Computed values

Formula, Space group, System, Functional, Remark, Result, measured
W, "Pm-3n, cubic", -, PET-MAD-S 1.6 (machine-learned potential), -, mean atomic volume 16.2 Å³/atom, volume 16.42 Å³/atom (diffraction)
Li2TaNbO6, "Amm2, orthorhombic", "neutral point defect V_O (next to 1 Nb), 30-atom cell", DFT (PBE), -, theoretical max. energy gap near E_F 2.464 eV; theoretical HOMO-LUMO gap 0.985 eV, -
Cr2AsSb(11-20) slab, "P-6m2, hexagonal", 7.6 Å film, BLYP, doubtful: it includes the strain energy of another functional's geometry, E_surf 0.66 J m-2, -
TaNbAsP, "Imm2, orthorhombic", "neutral point defect As_Ta, 36-atom cell, from the pure elements", DFT (PBEsol), -, E_form 3.95 eV, -
AlGaAs2, Cm, -, revPBE, -, theoretical max. energy gap near E_F 1.071 eV; theoretical HOMO-LUMO gap 1.071 eV, -
Pd4Si3Ge, "Pm, monoclinic", -, DFT (PBE), -, mean density of states in a window of roughly ±0.4 eV centred on E_F 0.267 states/eV per atom, -
Ti8Si7Ge, "C2/m, monoclinic", "point defect Sn_Si (site 2 of 5), 1 in 14", r2SCAN meta-GGA, -, mean density of states in a window of roughly ±0.4 eV centred on E_F 0.534 states/eV per atom, -
Cr3Si-type Mo3Al, -, "point defect Mn_Al, 12.5% Mn", DFT (PBE), -, mean density of states in a window of roughly ±0.4 eV centred on E_F 0.528 states/eV per atom; DOS spin polarization near E_F 7.69 %; total spin moment m_s of the cell 3.301 μ_B; largest on-site spin moment 2.800 μ_B, -
Sn2Sb2Te5(010) slab, "Cm, monoclinic", 6.2 Å film, DFT (PBEsol), -, EA 3.76 eV, -
PdAs2, -, "(001) film, about 9 Å thick, with Bi for the outermost As", DFT (PBEsol), -, mean nearest-neighbor separation 2.510 Å; distance between the outermost atomic planes 8.369 Å; minimum distance d_min from a substitution site to any atom in the rest of the slab 2.727 Å, -
HfWN2(11-20) slab, "P-6m2, hexagonal", 5.8 Å film, vdW-DF-cx, -, work function φ 3.83 eV, -
wurtzite GaAs, -, -, SevenNet-0 (machine-learned potential), -, mean atomic volume 23.8 Å³/atom, GaAs (F-43m): volume 22.59 Å³/atom (diffraction)
Cu2Al3(10-10) slab, "P-3m1, trigonal", 10.8 Å film, PBEsol+D3(BJ), -, work function φ 4.51 eV, -
rock-salt NaCl(001) slab, "Fm-3m, cubic", 8.4 Å film, PBE0@PBE, -, E_vac − E_VBM 8.12 eV, NaCl (Fm-3m): ionisation energy 8.54 eV (photoelectric threshold)
Li3AlGa2S6, "C2, monoclinic", "sheet, 3 layers", PBE+D3(BJ), -, E_vac − E_VBM 6.73 eV, -
Sc2InN3, "C2/m, monoclinic", "neutral point defect Sc_In, 24-atom cell, from the pure elements", DFT (PBEsol), -, E_form -4.61 eV, -
PtPdSi2(100) slab, "Pmn2_1, orthorhombic", 3.6 Å film, DFT (PBE), -, E_surf 1.13 J m-2, -
AlGaP2, "P-4m2, tetragonal", "point defect Fe_Al, 10% Fe", HSE06 hybrid DFT, -, theoretical HOMO-LUMO gap 0.000 eV; total spin moment m_s of the cell 3 μ_B; largest on-site spin moment 2.942 μ_B, -
CdZn4S5(100) slab, "I-4m2, tetragonal", 3.9 Å film, DFT-LDA, -, E_vac − E_VBM 6.21 eV, -
InAlSbBi, "R3m, rhombohedral", "neutral point defect In_Sb, 28-atom cell, from the pure elements", DFT (PBE), -, E_form 1.54 eV, -
Hf2SnS6, "C2/m, monoclinic", "sheet, 2 layers", PW91, -, orientationally averaged effective hole mass (harmonic average) 0.378 m_e, -
WMo2ReSe8, Pmm2, "neutral Se vacancy (next to 1 Mo and 2 W), 24-atom cell", PBE+D3(BJ), -, mean density of states in a window of roughly ±0.4 eV centred on E_F 0.296 states/eV per atom, -
Lu2InAl2As(010) slab, "Amm2, orthorhombic", 4.2 Å film, DFT (PBE), -, work function φ 3.72 eV, -
Ga2AlAs2Sb, Imm2, -, DFT (PBEsol), -, bulk modulus B_0 63 GPa, -
Ga6PAs2Sb3, "Pm, monoclinic", -, TPSS, doubtful: it includes the strain energy of another functional's geometry, E_f -0.21 eV atom⁻¹, -
GeSiO4, "Cmmm, orthorhombic", "neutral point defect V_O (next to 2 Ge and 1 Si), 48-atom cell, from the pure elements", SevenNet-0 (machine-learned potential), -, E_form 4.62 eV, -
V2FePd(110) slab, "P4/mmm, tetragonal", 7.6 Å film, DFT (PBE), doubtful, mean density of states in a window of roughly ±0.2 eV centred on E_F 1.110 states/eV per atom, -
rock-salt CdS, -, "point defect Hg_Cd, 1 in 16", DFT (PBEsol), -, substitution energy 0.99 eV, -
Hg3O2Cl2, P21/c, -, HSE06@PBE, -, theoretical band gap E_g 1.26 eV, -
GaAlB4N6, "P3m1, trigonal", -, DFT (PBE), -, bulk modulus B_0 271 GPa, -
GaB2As3(110) slab, "Cmc2_1, orthorhombic", 10.7 Å film, DFT (PBEsol), -, EA 4.07 eV, -
WMoO6, Pm, "sheet, 2 layers", rVV10, -, cleavage energy 0.47 J m-2, -